## CaNi5Al7 in Imm2
r2SCAN meta-GGA results
density of states within about 0.4 eV of the Fermi energy: 0.451 states/eV per atom

## AgCrP2S6 in P2/c, Cd substituting for Ag, 1 in 4
rVV10 results
remark: not the ground state
computed widest gap in the density of states around E$_{F}$: 0.761 eV
computed gap between the highest occupied and lowest unoccupied levels: 0.000 eV
expt.: undoped AgCrP2S6 (P2/c): optical gap = 1.32 eV (300 K, absorption onset from transmission and reflection)